{"formula": "B1 barium monosulfide", "case": "neutral Ba vacancy, 32-atom cell, Ba-rich growth conditions", "xc": "PET-OMat-S (machine-learned potential)", "formation energy E_f [eV]": 6.6}
{"formula": "CdI2-type vanadium(IV) telluride", "case": "isolated sheet, layer count 1", "measured": "VTe2 (P-3m1): work function 4.7 eV (film, 1 layer, (001) face, 300 K, synchrotron photoemission)", "xc": "PBE+D3(BJ)", "vacuum work function [eV]": 4.5}
{"formula": "MgNSe₃", "sg": "R3̄, rhombohedral", "xc": "LDA", "remark": "doubtful: it includes the strain energy of another functional's geometry", "formation energy per atom [eV/atom]": -0.1}
{"formula": "gallium monophosphide", "sg": "R3̄m, rhombohedral", "measured": "GaP (cubic (Td)): band gap 2.35 eV (single crystal, indirect)", "xc": "HSE06@PBE", "calculated VBM–CBM gap [eV]": 1.5}
{"formula": "ordoñezite (zinc antimonate)", "case": "(001) face, film thickness 18.7 Å", "xc": "PBEsol", "VBM depth below vacuum [eV]": 7.1}
{"formula": "Br₅Cl₅CsRbSn₄", "sg": "P1, triclinic", "xc": "PBEsol", "atomic volume [A^3/atom]": 30}
{"formula": "Cs2AgBiI5Br", "sg": "I4mm", "xc": "PBEsol", "electron band mass [m_e]": 0.21}
{"formula": "Te₄TiZn", "sg": "P2/m, monoclinic", "case": "neutral Zn vacancy, supercell of 24 atoms", "xc": "PBEsol", "density of states within about 0.4 eV of the Fermi energy [states/eV per atom]": 0.541}
{"formula": "Pb₃Se₄Sn", "sg": "Pm3̄m, cubic", "xc": "PBEsol", "atomic volume [A^3/atom]": 28}
{"formula": "Pd", "sg": "Fm-3m", "case": "(110) surface, 6.9 Å film", "xc": "PBEsol", "remark": "doubtful: the average over energy may be far from the value at the Fermi level itself, and can even change the other way", "density of states within about 0.2 eV of the Fermi energy [states/eV per atom]": 2.252}
{"formula": "As₃GaIn₂", "sg": "P3m1, trigonal", "case": "Pb at the Ga position (site 1 of 2), sublattice concentration 1/6", "xc": "PBE", "lattice parameter a [Å]": 4.302, "lattice constant c [Å]": 21.11, "⟨dNN⟩ (dopant site, 4-fold coordination) [Å]": 2.823, "volume change per atom [%]": 2.096}
{"formula": "Al₃InN₆Sc₂", "sg": "P31m, trigonal", "case": "Ge at the N position (next to 3 Al and 1 In), sublattice concentration 1/18", "xc": "PBEsol", "total magnetic moment per cell [μB]": 0.999, "max. atomic spin moment ms [μB]": 0.269}